| crystal | space group | case | method | volume per atom [A^3/atom] | experiment |
|---|---|---|---|---|---|
| Ge₃Si | C2/m, monoclinic | - | DFT (PBE) | 23 | - |
| RbYS₂ | R-3m, rhombohedral | - | DFT-LDA | 25 | volume 26.95 Å³/atom (302 K, diffraction) |
| NiCu3 | C2/m | - | PET-OMat-S (machine-learned potential) | 11 | - |
| CsCl-type TiFe | - | - | revPBE | 13 | volume 13.18 Å³/atom (diffraction) |
| corundum-type In₂O₃ | - | under biaxial strain of +2.4% in the (0001) plane | DFT (PBEsol) | 13 | unstrained In2O3 (R-3c): volume 12.61 Å³/atom (diffraction) |
| RuNi3GeSi3 | Pm | - | BLYP | 14 | - |
| Ta₂SbVO₁₀ | Pm, monoclinic | at 20 GPa | SevenNet-0+D3(BJ) (machine-learned potential) | 11 | - |
| Ni₃Cu₃Sn₂ | R-3m, rhombohedral | at 10 GPa | PET-OMat-S (machine-learned potential) | 13 | - |
| Al₂PSb | P-4m2, tetragonal | - | PET-MAD-S 1.6 (machine-learned potential) | 25 | - |
| CuZr | Cm, monoclinic | under biaxial strain of -1.5% in the (010) plane | DFT (PBE) | 17 | - |
| YScGaN3 | Cm | - | PET-OMat-S (machine-learned potential) | 12 | - |
| WMoSSe₃ | Pmn2₁, orthorhombic | under biaxial strain of +1% in the (010) plane | PET-MAD-S 1.6+D3(BJ) (machine-learned potential) | 20 | - |
| Hf₂ZrTiSi₄ | Pm, monoclinic | under biaxial strain of +3% in the (001) plane | DFT (PBEsol) | 17 | - |
| Ag₃Cu₃Sn₂ | Pm, monoclinic | under biaxial strain of +1.5% in the (001) plane | DFT (PBEsol) | 16 | - |
| Co₄InGe | P-6m2, hexagonal | - | DFT (PBE) | 13 | - |
| HfNbN2 | P-6m2 | -1% uniaxial strain along [11-20] | SevenNet-0 (machine-learned potential) | 11 | - |
| CuS | P4₂/mmc, tetragonal | - | DFT (PBEsol) | 17 | CuS (P63/mmc): volume 16.97 Å³/atom (diffraction) |
| MgZnSe₂ | R-3m, rhombohedral | - | PET-MAD-S 1.6 (machine-learned potential) | 20 | - |
| Cu3AgI4 | P-43m | - | DFT (r2SCAN) | 29 | - |
| CuPt-ordered Ga₂SbAs | - | - | PET-OMAD-S (machine-learned potential) | 26 | - |
| Pr₅Fe₂Ga₃ | Cmcm, orthorhombic | - | DFT (PBE) | 25 | - |
| PbRuO₄ | Cmmm, orthorhombic | at 4 GPa | DFT (PBE) | 13 | - |
| CdSn₂O₃ | C2/m, monoclinic | under uniaxial strain of -1.2% in the [010] direction | DFT (r2SCAN) | 18 | - |
| TiGe₂O₆ | C222, orthorhombic | - | SevenNet-0 (machine-learned potential) | 18 | - |
| Mg₃Zn₄O₇ | R3m, rhombohedral | R3m atomic arrangement with 43% mixed pairs | DFT (PBEsol) | 12 | - |
| GaInPSb | R3m, rhombohedral | under uniaxial strain of -0.8% in the [0001] direction | LAK | 29 | - |
| Ba₂VNbO₆ | P4/mmm, tetragonal | under uniaxial strain of -1.5% in the [001] direction | DFT (PBEsol) | 13 | - |
| Hf2P2S | P-3m1 | - | DFT (r2SCAN) | 20 | - |
| Ho3Co3As2P | I41md | - | DFT (PBE) | 18 | - |
| MgCdS₂ | P3m1, trigonal | under uniaxial strain of -0.5% in the [1-100] direction | DFT (r2SCAN) | 24 | - |
| InGaAl2O6 | Cm | - | DFT-LDA | 11 | - |
| HfC | P6₃mc, hexagonal | - | PET-MAD-S 1.6 (machine-learned potential) | 15 | - |